Within PBEsol, BaCaSi (space group Pnma) is found to have a cell volume per atom of 31.7 Å³/atom.
Within vdW-DF2, ZrSn2Se6 (space group R-3, no. 148) is found to have a cell volume per atom of 29.7 Å³/atom.
Within SG4, GaInMg2 (space group P4/mmm, no. 123) is found to have a cell volume per atom of 20.4 Å³/atom.
Within r²SCANh, Zn3CdS3Te (space group Cm, no. 8) is found to have a cell volume per atom of 23.0 Å³/atom.
TaHfB4 (space group Immm, no. 71) was studied in PBEsol, where its cell volume per atom equals 9.3 Å³/atom.
Within r²SCAN+D3(BJ), HfSSe (space group P3m1, no. 156) (-4.5% isotropic strain within the (0001) plane) is found to have a cell volume per atom of 21.9 Å³/atom.
CuAgCoTi (space group F-43m, no. 216) was studied in EAM (force field), where its cell volume per atom equals 14.8 Å³/atom.
Within PBEsol, Sn2Rh (space group I4/mcm, no. 140) (+1% isotropic strain within the (110) plane) is found to have a cell volume per atom of 19.6 Å³/atom. In the lab, unstrained Sn2Rh (I4/mcm) shows a volume of 19.37 Å³/atom (diffraction).
Within optPBE-vdW, V2NiSi2 (space group Immm) is found to have a cell volume per atom of 12.9 Å³/atom.
Within rVV10, Mo2WSe2Te4 (space group P3m1, no. 156) is found to have a cell volume per atom of 25.4 Å³/atom.
Within MACE-MPA-0 (machine-learned potential), In3AlAsSb3 (space group Pm) is found to have a cell volume per atom of 32.8 Å³/atom.
Ga8AsN7 (space group P3m1, no. 156) was studied in GFN1-xTB (tight binding), where its cell volume per atom equals 14.1 Å³/atom.
Within r2SCAN, GaSi5 (space group P-3m1, no. 164) is found to have a cell volume per atom of 14.7 Å³/atom.
Within SevenNet-0 (machine-learned potential), Ga3InP3Sb (space group P3m1, no. 156) is found to have a cell volume per atom of 24.1 Å³/atom.
Al2S2IBr (space group P1, no. 1) was studied in rVV10, where its cell volume per atom equals 28.3 Å³/atom.
Within HSE06, Pt2Ir2Sr4C3N (space group Fmmm, no. 69) is found to have a cell volume per atom of 19.5 Å³/atom.
Within PET-OMat-S (machine-learned potential), Al3Ga2P3As2 (space group Imm2, no. 44) (under 2 GPa pressure) is found to have a cell volume per atom of 21.3 Å³/atom.
BiSAt (space group P21/m, no. 11) was studied in PET-MAD-S 1.6 (machine-learned potential) (remark: doubtful: it relaxed to a cell whose proportions differ from the given one's by over 8%), where its cell volume per atom equals 37.4 Å³/atom.
Within r²SCAN+D3(BJ)-ATM, ZrRb2Cl6 (space group R-3, no. 148) (+3.6% isotropic strain within the (11-20) plane) is found to have a cell volume per atom of 30.2 Å³/atom. When unstrained ZrRb2Cl6 (Fm-3m) is measured, the volume is 29.29 Å³/atom (diffraction).
Within LDA, GaIn4As2Sb3 (space group R3m, no. 160) is found to have a cell volume per atom of 30.1 Å³/atom.
N (space group Immm, no. 71) was studied in r²SCAN+D3(BJ) (remark: doubtful: two programs disagree under rev-vdW-DF2), where its cell volume per atom equals 19.5 Å³/atom.
Cd2GeSiP4 (space group I-4, no. 82) was studied in PET-MAD-S 1.6 (machine-learned potential), where its cell volume per atom equals 21.9 Å³/atom.
Within PBEsol, LiNaCs2Te2 (space group P-4m2, no. 115) is found to have a cell volume per atom of 36.7 Å³/atom.
Within PBEsol, Ga6PN3Sb2 (space group Cm, no. 8) is found to have a cell volume per atom of 18.8 Å³/atom.
Within HSE06, HfPdGe2 (space group P4/mmm) is found to have a cell volume per atom of 16.7 Å³/atom.
PtCa2O4 (space group Imma, no. 74) was studied in r2SCAN, where its cell volume per atom equals 14.1 Å³/atom.
Within OFR2, ZrAs (space group R3m, no. 160) is found to have a cell volume per atom of 20.1 Å³/atom. As measured, ZrAs (P63/mmc) has a volume of 20.16 Å³/atom (diffraction).
Ti3S4Te2 (space group P-3m1, no. 164) was studied in rVV10, where its cell volume per atom equals 22.3 Å³/atom.
Pd7Li (space group Fm-3m) was studied in r²SCAN+rVV10, where its cell volume per atom equals 14.4 Å³/atom.
Within PET-OMAD-S (machine-learned potential), CuAuBa2 (space group R3m, no. 160) (uniaxial strain ∥ [1-100]: +1.2%) is found to have a cell volume per atom of 36.7 Å³/atom.
Zn2SnCd2Te5 (space group Imm2, no. 44) was studied in r²SCAN+SOC, where its cell volume per atom equals 34.3 Å³/atom.
AlBr2I (space group P-1, no. 2) was studied in rVV10, where its cell volume per atom equals 36.5 Å³/atom.